Mn4HgGaC2 [#187], spins ferromagnetic | MN15-L | density of electronic states g(E) within roughly 0.2 eV on either side of the Fermi level 0.266 states/eV per atom | spin polarization P close to the Fermi level -2.05 % | maximum local spin moment 3.134 μ_B
H4MnP3NS6 [R3] | HISS | magnetization M 0.33 Bohr magnetons per atom
Pb4ZnS2Se3 [#166] | GGA-PBEsol (remark: doubtful: the cell is unstable against strain in DFT) | incompressibility 60 GPa
NaLi2CrO4 [I-42m], at 10 GPa | r²SCAN | density of electronic states g(E) within roughly 0.2 eV on either side of the Fermi level 0.340 states/eV per atom | spin polarization P close to the Fermi level 100 % | maximum local spin moment 1.005 μ_B
W2Mo2SeTe7 [#156], -1% uniaxial strain along [1-100] | rev-vdW-DF2 | volume per atom 24.6 Å^3/atom
TaIrCo4 [#216], +1.5% biaxial strain in the (001) plane, other dimensions held | HSE | density of electronic states g(E) within roughly 0.2 eV on either side of the Fermi level 0.383 states/eV per atom | spin polarization P close to the Fermi level -80.34 % | maximum local spin moment 2.128 μ_B
AgInSnTe4 [I-4] | MACE-MPA-0 (machine-learned potential) | elastic constant C44 15.74 GPa | VRH Poisson's ratio 0.287 | longitudinal sound speed in the polycrystalline material 2.565 km s⁻¹ | polycrystalline shear wave velocity 1.403 km s⁻¹ | elastic-constant Debye temperature TD 141.1 K
V12Ga2SiGe [Fm-3] | PET-OMat-S (machine-learned potential) | longitudinal sound speed in the polycrystalline material 5.407 km s⁻¹ | polycrystalline shear wave velocity 2.050 km s⁻¹ | elastic-constant Debye temperature TD 290.9 K
CoRu2Ni [P4/mmm] | PET-OMat-S (machine-learned potential) | E_f 0.17 eV atom⁻¹
TaRh [#129] | RPA@r2SCAN | E_f -0.40 eV atom⁻¹
CdHg3Te4 [#38] | r²SCAN | volume per atom 35.5 Å^3/atom
TmAgTe2 [#113] | r2SCAN+SOC | magnetization M 0.44 Bohr magnetons per atom
Cu2NbVO6 [#146] | EV93 (remark: doubtful) | directionally averaged hole effective mass (harmonic mean) 3.632 mₑ
Al2GaP2As [I4mm] | GGA-PBEsol | E_f -0.22 eV atom⁻¹
CrWN2 [#25], +1.6% biaxial strain in the (001) plane | MACE-MPA-0 (machine-learned potential) | strain energy per atom 9.864 meV per atom | ⟨σ∥⟩ (tension positive) 10.59 GPa
HfMo3N4 [#12] | vdW-DF-cx | volume per atom 10.4 Å^3/atom
W4S4Te3Se [#8], -0.8% uniaxial strain along [010] | r2SCAN+D3(BJ) | largest W–ligand distance in the first coordination shell 2.698 Å | mean ε_trans 0.142 %
TiV3Si2C6 [#156] | r²SCAN | E_f -0.11 eV atom⁻¹
MgAgGaTe3 [Cm] | HSE | volume per atom 31.9 Å^3/atom
NiWO4 [#13], spins 90° spiral | HSEsol | magnetization M 0.00 Bohr magnetons per atom
Ga2Al4N3P3 [#8], +1% biaxial strain in the (100) plane | GGA-PBEsol (remark: doubtful: the gap is so narrow that the bands may be inverted) | directionally averaged hole effective mass (harmonic mean) 0.469 mₑ
CrOsCo4Al2 [#166] | PET-OMat-S (machine-learned potential) | E_f -0.17 eV atom⁻¹
SnSb2Se2Te2 [#119] | PET-OMat-S (machine-learned potential) | volume per atom 30.6 Å^3/atom
CdSrCrSnO6 [#216] | GAM | magnetization M 0.20 Bohr magnetons per atom
KNaLiAg3P2 [#160] | HSE | theoretical minimum direct energy gap 1.136 eV | median photon energy hν for optical transitions 3.254 eV
Tl2ZnSnSe4 [#121] | r²SCAN | elastic constant C33 80.47 GPa | elastic constant C44 12.90 GPa | VRH Poisson's ratio 0.284 | longitudinal sound speed in the polycrystalline material 2.681 km s⁻¹ | polycrystalline shear wave velocity 1.472 km s⁻¹ | elastic-constant Debye temperature TD 161.8 K
LaY3Ag4O4 [#107], +1% biaxial strain in the (100) plane | GGA-PBEsol | theoretical band-gap energy 0.00 eV
SnTe2 [#14] | rev-vdW-DF2 | density of electronic states g(E) within roughly 0.4 eV on either side of the Fermi level 0.285 states/eV per atom
CaNi2Sb2 [#12] | GGA-PBEsol | E_f -0.52 eV atom⁻¹
Pb2NbSnO6 [#123] | r2SCAN+rVV10 (remark: doubtful) | density of electronic states g(E) within roughly 0.2 eV on either side of the Fermi level 0.440 states/eV per atom
CsCl-type CaO | MACE-MPA-0 (machine-learned potential) | volume per atom 12.7 Å^3/atom; vs experiment: CaO (Fm-3m): volume 13.97 Å³/atom (293 K, diffraction)
TiTaMoCo [#44] | r²SCAN | density of electronic states g(E) within roughly 0.2 eV on either side of the Fermi level 0.837 states/eV per atom | ⟨vF⟩ 3.120 10⁵ m/s | spin polarization P close to the Fermi level 25.20 % | Voigt–Reuss–Hill shear modulus 64.53 GPa | E_Hill 173.4 GPa | maximum local spin moment 1.544 μ_B